Q: What does GGA-PBEsol give for Y2HgAl (space group P4/mmm, No. 123)?
A: The lowest optical phonon at the zone centre (negative if imaginary) is 82.91 cm⁻¹.

When unstrained PdSe2 (Pbca) is measured, the volume is 21.20 Å³/atom (diffraction).
Task: estimate the DFT-LDA result for 1T-palladium diselenide (uniaxial [1-100] strain of +1%).
Answer: volume 18.7 Å³/atom

Q: What does SevenNet-l3i5 (machine-learned potential) give for ordered Cs0.5Rb0.5Au3Se2 (space group Cm, No. 8)?
A: The lowest optical phonon at the zone centre (negative if imaginary) is 25.35 cm⁻¹.

Task: estimate the rVV10 result for Rh3AgCu2Al2 (space group Pmmm).
Answer: density of states within about 0.2 eV of the Fermi level 0.367 states/eV per atom

Q: What does r2SCAN meta-GGA give for Cu3Co4Ni5 (space group Pmm2, No. 25) (under 20 GPa pressure)?
A: The density of states within about 0.4 eV of the Fermi level is 0.899 states/eV per atom, the spin polarisation near the Fermi level is -67.81 % and the largest spin moment on one atom is 1.924 μB.

Task: estimate the SCAN result for Al2STe2 (space group Imm2, No. 44).
Answer: volume 29.3 Å³/atom

Q: What does r2SCAN meta-GGA give for In4SnS4 (space group Pa-3)?
A: The mean electron mass is 0.18 m_e.

Task: estimate the sX-LDA result for WMo2S2Se2Te2 (space group P3m1, No. 156) (ordered P3m1 structure with 4% unlike-atom pairs).
Answer: calculated band gap 0.00 eV

Q: What does HSE06 hybrid DFT give for Rb2PbSb2 (space group Ibam)?
A: The calculated band gap is 0.87 eV.

Q: What does GGA-PBEsol give for Mn2B2Si (space group Cmmm, No. 65)?
A: The volume is 8.4 Å³/atom.

Task: estimate the TASK result for rhombohedral BiAlO3.
Answer: calculated smallest direct gap 4.373 eV

Task: estimate the GGA-PBEsol result for NpCo2Si2 (space group I4/mmm) (remark: not the ground state).
Answer: transverse speed of sound in a polycrystal 3.109 km/s and elastic Debye temperature 426.3 K

Q: What does r2SCAN+SOC give for Sc5AsS4 (space group Immm, No. 71)?
A: The density of states within about 0.2 eV of the Fermi level is 0.460 states/eV per atom.

Task: estimate the r2SCAN meta-GGA result for Zr12Al5GaN6 (space group P-62m, No. 189).
Answer: energy of formation -1.24 eV/atom

Task: estimate the r2SCAN+D3(BJ) result for NOIF4 (space group I4cm) (at 1 GPa).
Answer: mean electron mass 2.55 m_e

Q: What does PBEsol+DMFT give for Mn2CrSi (space group I4/mmm, No. 139)?
A: The largest lasting moment of a d shell in the paramagnet is 1.600 μB, the largest instantaneous moment of a d shell is 2.385 μB and the mass enhancement of the quasiparticles is 2.623.

Q: What does r2SCAN+rVV10 give for CdB2O3F2 (space group P31m)?
A: The energy of formation is -2.54 eV/atom.

Q: What does r2SCAN meta-GGA give for Lu4Co2NiZn (space group R-3m)?
A: The density of states within about 0.2 eV of the Fermi level is 0.679 states/eV per atom, the shear modulus (Hill average) is 48.66 GPa, the Young's modulus (Hill average) is 125.7 GPa, the elastic constant C11 is 164.9 GPa, the elastic constant C12 is 70.34 GPa and the elastic constant C13 is 66.48 GPa.

Q: What does DFT-LDA give for ordered CsAl0.5Ga0.5S2 (space group C2, No. 5)?
A: The mean electron mass is 0.37 m_e.

Q: What does GAM give for Ba4AgAu2Bi (space group R3m, No. 160) (ordered R3m structure with 75% unlike-atom pairs)?
A: The density of states within about 0.4 eV of the Fermi level is 0.637 states/eV per atom.

Task: estimate the r2SCAN meta-GGA result for W2Mo2P5As3 (space group Cm) (at 1.5 GPa).
Answer: volume 15.5 Å³/atom

Task: estimate the PBEsol+DMFT result for Ta3Mn5Co3Zn (space group P3m1, No. 156).
Answer: largest lasting moment of a d shell in the paramagnet 0.721 μB, largest instantaneous moment of a d shell 2.121 μB and mass enhancement of the quasiparticles 1.534

Task: estimate the PET-OMat-S (machine-learned potential) result for Au4Pt3 (space group Imm2, No. 44).
Answer: lowest optical phonon at the zone centre (negative if imaginary) 31.14 cm⁻¹

Task: estimate the HSE06 hybrid DFT result for Zr2MnIr2RuAl2 (space group P-4m2, No. 115).
Answer: calculated band gap 0.00 eV

Task: estimate the LDA+U result for vanadium(II) selenide (VSe) (space group Cmcm, No. 63) (uniaxial [010] strain of +3%).
Answer: largest spin moment on one atom 2.559 μB

Q: What does SevenNet-0 (machine-learned potential) give for CuAuSn6 (space group R-3)?
A: The bulk modulus is 57 GPa.

Q: What does r2SCAN+D3(BJ) give for ZrP2O6H2 (space group P-3m1, No. 164) (ε_biax = -0.8% in the (0001) plane)?
A: The hole mass (harmonic mean over directions) is 1.829 m_e, the energy relative to the unstrained cell is 1.264 meV/atom and the mean in-plane stress, positive in tension is -1.797 GPa.

Q: What does PBEsol+SOC give for LaPtPO (space group P4/nmm, No. 129)?
A: The density of states within about 0.2 eV of the Fermi level is 0.339 states/eV per atom.

Experimentally, NpBr3 (P63/m) has a formation enthalpy of -1.88 eV/atom (hexagonal, 298 K).
Q: What does N12 give for neptunium(III) bromide (NpBr3) (space group P6_3/m, No. 176)?
A: The energy of formation is -1.43 eV/atom.

Q: What does RPA@r2SCAN give for magnesium metaphosphate (MgP2O6) (space group P-31m, No. 162)?
A: The energy of formation is -2.41 eV/atom.

Experiment gives MgNi2 (P63/mmc) a formation enthalpy of -53.09 kJ/mol (calorimetry).
Task: estimate the HSE06 hybrid DFT result for MgNi2 (space group Pnma).
Answer: energy of formation -0.01 eV/atom

Task: estimate the AM05 result for Au2CdGeS4 (space group I-42m, No. 121).
Answer: calculated band gap 0.00 eV